DFT results

LDA (VWN) gives BaMn2As2 [I4/mmm] an average DOS within approximately ±0.2 eV of the Fermi level of 0.354 states/eV per atom and a largest local spin magnetic moment μ<sub>spin</sub> of 3.006 Bohr magnetons. In the lab, it shows an ordered moment of 3.88 μB (tetragonal ThCr2Si2-type, for Mn, 10 K, neutron powder diffraction).
r2SCAN+rVV10 predicts that Co<sub>6</sub>CuAg [Pmm2] has an average DOS within approximately ±0.2 eV of the Fermi level of 0.666 states/eV per atom, a near-E<sub>F</sub> spin polarization of -57.63 % and a largest local spin magnetic moment μ<sub>spin</sub> of 2.043 Bohr magnetons.
DFT-PBEsol predicts that Mg<sub>3</sub>Sn<sub>5</sub> [Pmmm] (remark: doubtful: it relaxed to a cell whose proportions differ from the given one's by over 8%) has an average DOS within approximately ±0.2 eV of the Fermi level of 0.457 states/eV per atom.
TM predicts that Heusler TaCo<sub>2</sub>Al has an average DOS within approximately ±0.2 eV of the Fermi level of 0.230 states/eV per atom, a mean Fermi velocity ⟨v<sub>F</sub>⟩ of 4.407 10⁵ m/s, a near-E<sub>F</sub> spin polarization of 99.98 % and a largest local spin magnetic moment μ<sub>spin</sub> of 1.058 Bohr magnetons. In the lab, TaCo2Al (Fm-3m) shows an ordered moment of 0.75 μB (for Co).